DFT results

α-silver gallium oxide in R-3m, no. 166, (11-20) facet, 7.5 Å film
functional: r²SCAN
electron affinity χ: 4.27 eV

SnO2, (010) film, about 12 Å thick
functional: LAK
electron affinity χ: 6.20 eV

Bi2Sb2SeTe5 in Cm, neutral Bi vacancy (site 1 of 2), 30-atom cell, from the pure elements
functional: r2SCAN+rVV10
remark: doubtful: it includes the strain energy of another functional's geometry
E_f: 2.42 eV

TiAsCl, neutral Cl vacancy in a sheet, 36-atom cell
functional: r²SCAN
remark: doubtful: the moment doesn't fit the electron count, so bands are partly filled on this k-mesh
total spin moment per cell: 0.876 Bohr magnetons
maximum site-projected spin moment: 0.086 Bohr magnetons

orthorhombic ordered W₀.₅Mo₀.₅Te₂ in Pmmn, no. 59, two-dimensional structure, 1 layer
functional: HSE06@PBE
computed smallest direct gap: 1.603 eV

trigonal ordered CdS₀.₅Se₀.₅ in P3m1, no. 156, V_Cd (q = 0) defect (next to 3 S and 1 Se), 36-atom cell
functional: r2SCAN+rVV10
computed largest eigenvalue gap in the neighborhood of the Fermi level: 1.419 eV
computed E_gap (HOMO-LUMO): 0.000 eV

orthorhombic Al₂Ga₂InP₅ in Imm2, no. 44, (100) facet, 7.8 Å film
functional: GGA-PBEsol
electron affinity χ: 4.30 eV

monoclinic BiSb₃Se₃Te₃ in Cm, no. 8, P_Se defect (site 2 of 3), 1 in 9
functional: PBE+D3(BJ)
energy of substitution: 1.20 eV

tetragonal ordered Cd₀.₅Zn₀.₅Te in I-42d, no. 122, (110) facet, 6.7 Å film
functional: HSE06@PBE
ionisation energy: 5.68 eV

Ti2TaNi3Ge3 in Amm2
functional: DFT-LDA
electronic density of states near the Fermi level (within about 0.4 eV): 0.661 states/eV per atom

monoclinic Ni₃Cu₂Al₅ in C2/m, no. 12
functional: r²SCAN
electronic density of states near the Fermi level (within about 0.4 eV): 0.327 states/eV per atom

CoMoSi, slab model of the (110) surface, about 8 Å thick (on the ordered crystal's own axes), with Ti for the outermost Co
functional: GGA-PBE
electronic density of states near the Fermi level (within about 0.2 eV): 0.793 states/eV per atom
spin polarisation in the vicinity of the Fermi level: -2.04 %
maximum site-projected spin moment: 0.260 Bohr magnetons

ZrMoS4 in Pmmn, sheet, 1 layer
functional: DFT-LDA
computed band-gap energy: 0.00 eV

SnGe in R-3m, (11-20) surface, 4.4 Å film, hydrogen-capped
functional: GGA-PBE
ionisation energy: 4.99 eV

vacancy-ordered double perovskite rubidium hexachlorostannate
functional: GGA-PBEsol
V/N: 28.6 Å3/atom
experiment: volume 28.94 Å³/atom (diffraction)

monoclinic ordered Si₀.₅Ge₂.₅N₄ in Pm, no. 6, V_N (q = 0) defect (site 7 of 8), 28-atom cell
functional: DFT-LDA
remark: doubtful
total spin moment per cell: 0.122 Bohr magnetons
maximum site-projected spin moment: 0.036 Bohr magnetons

monoclinic Sc₉GaY₂N₁₂ in C2/m, no. 12
functional: r2SCANh
remark: doubtful: it includes the strain energy of another functional's geometry
E_mix (ref. YSc₃N₄ and GaSc₃N₄, both Cmmm): 12.99 meV atom⁻¹

Ta2VO6 in P42/mnm, Fe substituting for V, 1 in 4
functional: GGA-PBEsol
remark: not the ground state; doubtful: the moment doesn't fit the electron count, so bands are partly filled on this k-mesh
total spin moment per cell: 11.83 Bohr magnetons
maximum site-projected spin moment: 3.319 Bohr magnetons

Fe3C, (100) film, about 8 Å thick, with Co for the outermost Fe
functional: r²SCAN
electronic density of states near the Fermi level (within about 0.2 eV): 0.586 states/eV per atom
spin polarisation in the vicinity of the Fermi level: -53.32 %
maximum site-projected spin moment: 2.952 Bohr magnetons

tetragonal ordered AlP₀.₇₅As₀.₂₅ in P-4m2, no. 115, Ge_P defect (site 2 of 2), under +1.5% of biaxial strain in the (001) plane, 1 in 12
functional: GGA-PBE
unit-cell parameter a: 3.993 Å
length of lattice vector c: 11.11 Å
average of the 4 shortest interatomic distances from the doping site: 2.501 Å
ΔV_atom/V_atom: 1.256 %

trigonal NbTa₂C₃ in P-3m1, no. 164, (10-10) facet, 5.4 Å film
functional: GGA-PBE
computed band-gap energy: 0.00 eV

rock salt hafnium carbide
functional: GGA-PBE
electronic density of states near the Fermi level (within about 0.4 eV): 0.146 states/eV per atom

In2AlAsSb2 in P3m1, (11-20) surface, 8.8 Å film
functional: PET-MAD-S 1.6 (machine-learned potential)
specific surface energy: 0.44 J/m²

monoclinic LiAsSe₂ in C2/m, no. 12
functional: GGA-PBEsol
V/N: 20.5 Å3/atom
experiment: LiAsSe2 (Cc): volume 21.74 Å³/atom (100 K, diffraction)